Simulation summary

We ran PBE on a (010)-oriented Y₂ScNbO₇ surface (Cm) (film thickness 14.4 Å) and found that its surface energy σ is 1.17 J/m^2.
When the (010) surface of In2GaAl2As5 (Cm) (6.3 Å film) is calculated with PBE, the valence band maximum below the vacuum level is 5.13 eV.
Measurements on Nb3Au (Pm-3n) find a Debye temperature of 253 K (by calorimetry). We ran PBE on Nb₃Au (Pm3̄n) and found that its Voigt-Reuss-Hill Poisson ratio ν_VRH is 0.337, its aggregate compressional wave velocity V_P is 4.980 km s⁻¹, its speed of sound (shear waves, polycrystal) is 2.468 km s⁻¹ and its Debye temperature from elastic wave velocities is 315.4 K.
We ran LDA on Se substituting for Sb (site 5 of 6) in InGaSb2 (P3m1) (1 in 18) and found that its unit cell dimension a is 4.440 angstrom, its c is 21.56 angstrom, its average bond length at the dopant site (4 nearest neighbors) is 2.678 angstrom and its ΔV/V (per-atom volumes) is -0.383 %.
When a (112̄0)-oriented ferroelectric LN surface (R3c) (film thickness 10.4 Å) is calculated with SevenNet-l3i5 (machine-learned potential), the surface energy σ is 0.91 J/m^2.
We ran PET-OMat-S (machine-learned potential) on a (101̄0)-oriented Al₂Cu surface (P3̄m1) (film thickness 10.0 Å) and found that its surface energy σ is 1.02 J/m^2.
We ran PBE on the (11-20) surface of CoCu (P-6m2) (8.6 Å film) and found that its calculated bandgap energy is 0.00 eV.
When B33 HfNi (Cmcm) is calculated with SevenNet-l3i5 (machine-learned potential), the volume per atom is 16.2 Å³/atom.
We ran PBEsol+D3 on a sheet of ordered GaSe₀.₂₅S₀.₇₅ (Cm) (number of layers: 1) (remark: doubtful) and found that its electron affinity χ is 3.53 eV.
When NaBiZr₂O₆ (C2/m) is calculated with PBE, the ρ is 4.942 g/cm3, the average nearest-neighbor distance is 2.063 angstrom, the unit cell dimension a is 11.29 angstrom, the cell length b is 5.782 angstrom, the c is 5.711 angstrom and the conventional unit cell angle β is 113.0 deg.
We ran PET-OMat-S+D3(BJ) (machine-learned potential) on AsPS3 (P21/c) and found that its compression modulus is 20 GPa.
We ran PBEsol on MgY₂ (R32) and found that its unit cell dimension a is 5.916 angstrom and its c is 16.75 angstrom.
When a sheet of CuSe (copper monoselenide) (Pmmn) (4 layers thick) is calculated with LDA, the work function Φ is 4.99 eV.
When the (11-20) surface of CdGa4As4S (R3m) (4.0 Å film) is calculated with r2SCAN, the valence band maximum below the vacuum level is 5.58 eV.
When neutral interstitial fluorine (Fᵢ) in rutile-type silicon dioxide (24-atom host supercell) is calculated with PBE+D3, the total spin magnetic moment of the cell is 1 Bohr magnetons and the maximum local spin moment is 0.385 Bohr magnetons.
When the (110) face of Rb₂SiF₆ (rubidium fluosilicate) (Fm3̄m) (film thickness 9.2 Å) is calculated with r2SCAN, the surface energy σ is 0.22 J/m^2.